DFT results

## GaAl6NAs6 (space group Cm)
HSE06 results
theoretical Eg^dir: 1.096 eV

## CaInBr3 (space group Pnma)
LDA results
E_form: -1.82 eV atom⁻¹

## Ta2ReS4Se2 (space group P3m1)
v2-sregTM results
D(E) averaged from about 0.2 eV below to about 0.2 eV above EF: 0.723 states/eV per atom
degree of spin polarisation around EF: 11.92 %
highest spin moment of any atom: 0.523 Bohr magnetons

## Sn6H18F2N2Pd (space group C2/m), at a pressure of 3 GPa
MN15 results
theoretical band gap: 4.71 eV

## W2Mo2CrN5 (space group P3m1), P3m1 configuration, 4% heteroatomic pairs
PET-OMat-S (machine-learned potential) results
volume per atom: 9.9 Å³/atom

## PtFe15 (space group Pm-3m)
MACE-MPA-0 (machine-learned potential) results
isotropic shear modulus μ (Hill approximation): 87.23 GPa
Young's modulus (Voigt–Reuss–Hill average): 228.4 GPa
C11: 267.8 GPa
C12: 165.4 GPa
C44: 124.7 GPa
Poisson's ratio (Voigt–Reuss–Hill average): 0.309

## ZnHg4Se2Te3 (space group I-4m2), -0.5% biaxial strain in the (001) plane
r²SCAN results
strain perpendicular to the (001) plane: 0.690 %

## Pb5HgSe6 (space group C2/m), (001) in-plane biaxial strain of +1.5%
PET-OMAD-S (machine-learned potential) results
strain energy per atom: 1.884 meV per atom
direction-averaged in-plane stress σip (positive for tension): 0.732 GPa

## Hf3SiO (space group Cmcm)
r²SCAN results
E_form: -1.52 eV atom⁻¹

## IrAlO4 (space group I41md), +1% uniaxial strain along [110]
r²SCAN results
D(E) averaged from about 0.4 eV below to about 0.4 eV above EF: 0.307 states/eV per atom
strain energy per atom: 0.496 meV per atom
uniaxial stress (+ tensile, − compressive): 1.719 GPa

## Nb3Ru4Cu (space group I4/mmm)
PET-OMat-S (machine-learned potential) results
remark: without LO-TO splitting
highest-frequency Γ mode without LO–TO splitting: 249 cm^-1

## Al2S3 (space group C2/c)
PBEsol results
volume per atom: 17.6 Å³/atom

## Ir7Zn (space group Fm-3m)
SevenNet-0 (machine-learned potential) results
lowest ω_opt(Γ) (< 0 if imaginary): 60.08 cm^-1

## Li2Si3O7 (space group Pbcm), ε_[100] = -1.6%, uniaxial
r²SCAN results
strain energy per atom: 0.857 meV per atom
uniaxial stress (+ tensile, − compressive): -1.433 GPa

## Ge2W (space group I4/mmm)
HSE06 results
volume per atom: 14.9 Å³/atom

## C4H10N4O2 (space group P-1)
HSE06+BSE results
Eb (lowest direct exciton): 2.135 eV
excitation energy of the lowest-lying bright excitonic state: 5.189 eV
refractive index n at 589 nm with electron-hole interaction: 1.694

## RbNaPb2Bi2 (space group P3m1)
PET-OMat-S (machine-learned potential) results
volume per atom: 40.1 Å³/atom

## DyAgCu4 (space group F-43m), (111) in-plane biaxial strain of -1%
r²SCAN results
degree of spin polarisation around EF: -60.74 %
highest spin moment of any atom: 4.658 Bohr magnetons

## Ag2GaBSe4 (space group Ama2)
r²SCAN results
remark: doubtful: it includes the strain energy of another functional's geometry
E_form: -0.25 eV atom⁻¹

## Ni2CuAl4 (space group I4/mmm)
HSE06 results
theoretical band gap: 0.00 eV

## AlGaIn6N6Sb2 (space group Cm)
r²SCAN results
⟨d⟩ from the Sb site to its 4 NNs: 2.731 Å

## Ga2O2ClBr (space group Pmm2)
QSGW results
theoretical Eg^dir: 5.966 eV

## Hg2SO4 (space group P2/c), (001) in-plane biaxial strain of +2.4%
MACE-MPA-0+D3(BJ) (machine-learned potential) results
volume per atom: 17.7 Å³/atom
lab value: unstrained Hg2SO4 (P2/c): volume = 16.59 Å³/atom (295 K, diffraction)

## Ti4C3O (space group R-3m)
HSE06 results
E_form: -1.46 eV atom⁻¹